aluminum monophosphide (AlP) (space group P42/mnm), +1% isotropic strain within the (100) plane by SevenNet-0 (machine-learned potential) => strain energy per atom 1.248 meV/atom, average in-plane stress (σxx + σyy)/2 (tensile > 0) 0.996 GPa
AgBa2Sb (space group R3m) by DFT-LDA => B0 25 GPa
TiVPd8 (space group P4/m) by r²SCAN => magnetic moment per atom 0.3 μB per atom
LaNi2PO (space group Cmcm) by optPBE-vdW => density of states within about 0.2 eV of the Fermi energy 0.502 states/eV per atom
Mg2SiO4 (space group Fd-3m), +3% biaxial strain in the (110) plane, other dimensions held by r²SCAN => wavenumber of the lowest-lying optical phonon at the Brillouin zone centre (negative if imaginary) 175.9 cm-1, average high-frequency dielectric constant 2.932, polarization-averaged long-wavelength refractive index 1.712 [expt.: unstrained Mg2SiO4 (forsterite): refractive index = 1.67 (at 589 nm, single value for birefringent crystal)]
PtCo2Ni (space group P4/mmm) by SevenNet-l3i5 (machine-learned potential) => formation enthalpy -0.1 eV atom⁻¹
HgPbZn3S3Te2 (space group Cm) by r2SCANh => mean atomic volume 26 Å3/atom
CuPd2Ti (space group I4/mmm) by r2SCAN+SOC => mean atomic volume 14 Å3/atom
PdBaO3 (space group P63mc) by GGA-PBEsol => G_VRH 28.10 GPa, Young's modulus E in the Hill approximation 74.27 GPa, elastic tensor component C11 118.9 GPa, elastic tensor component C12 42.68 GPa, elastic tensor component C13 27.72 GPa
lithium hydride (LiH) (space group R3m), -4.5% isotropic strain within the (0001) plane by r²SCAN => mean atomic volume 7 Å3/atom [expt.: unstrained LiH (Fm-3m): volume = 8.45 Å³/atom (diffraction)]
InCd2KSe2S2 (space group Fmm2) by r2SCAN-L => mean atomic volume 29 Å3/atom
SrMgSSe (space group R3m) by r²SCAN (remark: without LO-TO splitting) => highest phonon wavenumber at q = 0 (without LO–TO splitting) 267 cm-1
BaNaTeF (space group P4/nmm) by GGA-PBEsol => mean atomic volume 27 Å3/atom
Zn2FeZr3 (space group P4/mmm) by GGA-PBEsol => elastic tensor component C13 103.9 GPa, elastic tensor component C33 159.5 GPa, elastic tensor component C44 25.79 GPa, maximum local spin moment 0.920 μB, ν (Hill average) 0.373, longitudinal sound velocity vl (polycrystalline) 4.821 km s⁻¹
Al2TeSe4 (space group I4/m), pressure: 1 GPa by DFT-LDA (remark: doubtful: the k-points may have missed a band edge, or a crossing of bands) => calculated smallest valence-to-conduction band gap at the same k-point 1.653 eV
Nb8Hf (space group I4/mmm) by GGA-PBEsol => B0 168 GPa
AgHg2GaS4 (space group I-42m) by HSE => formation enthalpy -0.4 eV atom⁻¹
B5Bi2As2Sb (space group R3m), +2% biaxial strain in the (0001) plane by r²SCAN => wavenumber of the lowest-lying optical phonon at the Brillouin zone centre (negative if imaginary) 51.53 cm-1
Ni3Zn2Si (space group R-3m) by HSE => B0 158 GPa
Al4Nb3Ti (space group Pm) by PET-OMAD-S (machine-learned potential) => formation enthalpy -0.3 eV atom⁻¹
VHfI6 (space group P-31m) by r2SCAN+D3(BJ) (remark: not the ground state) => hole effective mass (harmonic mean over directions) 1.633 m0, maximum local spin moment 2.670 μB
Ga2Ir2Sc (space group I4/mmm) by GGA-PBEsol => density 11.32 g/cm³, average distance from each atom to its closest neighbor 2.541 Å, lattice constant a 4.130 Å, cell parameter along the c axis 9.785 Å, mean Sc-site bond distance (CN = 16) 3.175 Å
NiFeSb (space group P-62m) by r²SCAN (remark: not the ground state) => magnetic moment per atom 0.9 μB per atom [expt.: NiFeSb (C1_b half-Heusler, F-43m): saturation moment per atom = 0.787 μB]
AgLaSb (space group P63/mmc) by HSE => formation enthalpy -0.9 eV atom⁻¹
InTe (space group R3m) by PBEsol on HSE06 bands with spin–orbit coupling => 300 K ab-plane hole mobility μh 156.2 cm²/(V s), c-axis hole mobility at 300 K 724.1 cm²/(V s), μh (strain-plane average, 300 K) 156.2 cm²/(V s), hole drift mobility perpendicular to the plane of strain (T = 300 K) 724.1 cm²/(V s) [expt.: InTe (I4/mcm): hole mobility = 35 cm²/(V s) (single crystal, 7.5e+19 carriers per cm³, in the basal plane, 300 K, Hall mobility, Hall effect and resistivity along [110]), hole mobility = 10 cm²/(V s) (single crystal, 7.5e+19 carriers per cm³, 300 K, Hall mobility, Hall effect and resistivity along c), hole mobility = 150 cm²/(V s)]
GaIn4As2P3 (space group R3m) by r²SCAN => formation enthalpy -0.4 eV atom⁻¹
GaAlB2P4 (space group Pm) by MACE-MPA-0 (machine-learned potential) (remark: without LO-TO splitting) => highest phonon wavenumber at q = 0 (without LO–TO splitting) 529 cm-1
SnCoMn2 (space group F-43m), +2% biaxial strain parallel to (111), zero out-of-plane strain by r²SCAN (remark: without LO-TO splitting) => highest phonon wavenumber at q = 0 (without LO–TO splitting) 237 cm-1
Mg2GeO4 (space group Fd-3m), at 9 GPa by optB88-vdW => mean atomic volume 10 Å3/atom [expt.: Mg2GeO4 (Fd-3m) at ambient pressure: volume = 10.01 Å³/atom (diffraction)]
Mg2Ti3 (space group R-3m), -0.8% isotropic strain within the (0001) plane by LDA (VWN) => density of states within about 0.2 eV of the Fermi energy 1.569 states/eV per atom, spin polarization around the Fermi energy 2.14 %, maximum local spin moment 0.575 μB
Zr3HfSe6Te2 (space group P3m1) by rev-vdW-DF2 => density of states within about 0.4 eV of the Fermi energy 0.240 states/eV per atom
K2ZnMgF6 (space group Fm-3m) by GGA-PBEsol => ν (Hill average) 0.273, longitudinal sound velocity vl (polycrystalline) 6.001 km s⁻¹, transverse elastic wave velocity in the polycrystal 3.353 km s⁻¹, Debye characteristic temperature from elastic data 472.5 K